DFT results

At the DFT (PBEsol) level, LiC2O2 in C2/m shows a cell length a of 7.142 Å, a b-axis length of 9.573 Å, a c lattice constant of 3.291 Å, a mass per unit volume of 1.893 g/cm³, an average nearest-neighbor distance ⟨d_NN⟩ of 1.397 Å and a lattice angle β of the conventional cell of 101.0 degrees. Measurements on it find a = 7.107, b = 9.563, c = 3.297 Å (295 K, X-ray powder diffraction, on the paper's own axes).
According to r2SCAN meta-GGA, AuBe5-type Ni₅U (+3% biaxial strain parallel to (001), zero out-of-plane strain) has an E_strain of 29.73 meV/atom and a half-trace of the in-plane stress tensor (compression negative) of 11.78 GPa.
According to evGW0@r2SCAN, SnSb₂Te₄ in R3̄m (+1.5% [11̄00] uniaxial strain) (remark: doubtful) has a calculated energy gap of 0.36 eV.
According to DFT (PBEsol), B2 PdAl in Pm-3m (-0.5% uniaxial strain along [111]) has an average volume per atom of 14.1 A^3/atom.
At the HSE06 hybrid DFT level, Li4CdN2 in C2/m (remark: doubtful: it includes the strain energy of another functional's geometry) shows a ΔE_f of -0.27 eV per atom.
According to SG4, the calcium zirconium nitride Ca₂Zr₂N₅ in P4/mmm (constrained to the Ba₂Zr₂N₅ lattice) has a calculated energy gap of 0.00 eV.
According to HISS, Sr2Ca2Si3GeN4 in Pm has a density of states N(E) averaged over approximately E_F ± 0.4 eV of 0.150 states/eV per atom.
At the TPSS level, VHfBaSrO₆ in F4̄3m shows a net magnetic moment μ of 0.10 μ_B/atom.